First-principles data

Formula, Symmetry, Functional, Result, lab value
FePdSi, P4/nmm, r²SCAN, volume 13.0 Å³ per atom, -
radium silver fluoride RaAgF₆, R3̄m, r²SCAN, field gradient Vzz (Ag) 0.36 ×10²¹ V/m²; field gradient's asymmetry (Ag) 0.00; field gradient Vzz (Ra) -1.21 ×10²¹ V/m²; field gradient's asymmetry (Ra) 0.00; field gradient Vzz (F) 21.9 ×10²¹ V/m²; field gradient's asymmetry (F) 0.15, -
UPCl₁₀, P1̄, r²SCAN+rVV10 shifted to the HSE06 gap, onset of direct absorption at 1 per μm 5.02 eV; computed onset above band gap 1.25 eV; onset of direct absorption at 10 per μm 5.14 eV; direct absorption at 589 nm 0.00 per μm; efficiency of an ideal solar cell 0.5 μm thick by direct absorption 0.0 %, -
Cu₃Mo₂O₈(OH)₂, P1̄, r²SCAN, volume 12.2 Å³ per atom, "volume = 12.19 Å³/atom (296 K, diffraction)"
Na₂FeCl₂F₄, C2/m, r²SCAN+U, mean electron mass 25.00 electron masses, -
geversite (PtSb₂), -, r²SCAN, "electrons per atom (filled shells, Pt 5d) 8.9; band centre from the Fermi level (filled shells, Pt 5d) -4.07 eV; electrons per atom (filled shells, Sb 5s) 1.7; band centre from the Fermi level (filled shells, Sb 5s) -9.54 eV; electrons per atom (filled shells, Sb 5p) 3.3; band centre from the Fermi level (filled shells, Sb 5p) -3.46 eV", -
ZrFeIn₅ intermetallic, P4/mmm, r²SCAN, volume 21.5 Å³ per atom, -
rubidium neptunium chloride Rb₃NpCl₇, Cm, r²SCAN+rVV10, net moment 0.27 μB per atom, -
Ti₅Ir₆In intermetallic, Cmmm, r²SCAN, colour CIELAB (L*) 79; colour CIELAB (a*) -1; colour CIELAB (b*) -1; colour CIELAB (C*) 2, -
CaAlAtO6, P-31c, r²SCAN shifted to the HSE06 gap, refractive index at 589 nm (across c) 2.11; refractive index at 589 nm (along c) 1.92, -
CuMnIrO6, C2/c, r²SCAN+U, hole mass (along b) 2.1 m_e; hole mass (at 6° from [10−1]) 2.5 m_e; hole mass (at 23° from the normal to the bc plane) 4.4 m_e, -
CaRhZn intermetallic, Imma, r²SCAN, elastic constant (C44) 40.7 GPa; elastic constant (C55) 50.0 GPa; elastic constant (C66) 27.8 GPa, -
yttrium iridium silicide Y₄Ir₁₃Si₉, Pmmn, r²SCAN, bulk modulus 224 GPa, -
SrB2Se4, Cc, r²SCAN, shear modulus 16.1 GPa; Young's modulus 41.2 GPa; Poisson ratio 0.28; density 4.27 g/cm³; hydrostatic bulk modulus 29.6 GPa; universal anisotropy index 1.2, -
V₃SiC, Cmcm, r²SCAN, resistivity times mean free path along worst axis 25.5 ×10⁻¹⁶ Ω m², -
Ce2N2S, P-3m1, r²SCAN, distance to the next valence band 0.54 eV, -
TiNbCAs, P6̄m2, r²SCAN, resistivity times mean free path along worst axis 43.8 ×10⁻¹⁶ Ω m², -
CsPO₃, Pnma, r²SCAN, nearest neighbours (P–O) 1.49 Å; nearest neighbours (Cs–O) 3.03 Å, -
calcium rhodium arsenide CaRhAs₂, I4/mmm, r²SCAN, energy of formation -0.87 eV per atom, -
sodium copper uranium sulfide NaCu₂U₂S₆, P1̄, HSE, computed least direct gap 0.28 eV, -
Sm₂SiAt₂, R3̄m, r²SCAN+rVV10 shifted to the HSE06 gap, refractive index at long wavelengths 3.82; electronic permittivity 14.6; refractive index at 589 nm 2.30; birefringence at long wavelengths 1.189; birefringence at 589 nm 1.461; onset of direct absorption at 1 per μm 0.67 eV, -
Ba₂PdIn₄Ga₃ intermetallic, P4̄m2, r²SCAN, states at the Fermi level per eV per atom of its element (Ba 5d) 0.61; states at the Fermi level per eV per atom of its element (Pd 4d) 0.29; states at the Fermi level per eV per atom of its element (In 5s) 0.080; states at the Fermi level per eV per atom of its element (In 5p) 0.50; states at the Fermi level per eV per atom of its element (Ga 4s) 0.047; states at the Fermi level per eV per atom of its element (Ga 4p) 0.30, -
NiCuGa4, I4/mcm, r²SCAN, bulk modulus 109 GPa, -
strontium silver tin germanide Sr₂Ag₄Sn₃Ge, P4̄m2, r²SCAN, volume 24.7 Å³ per atom, -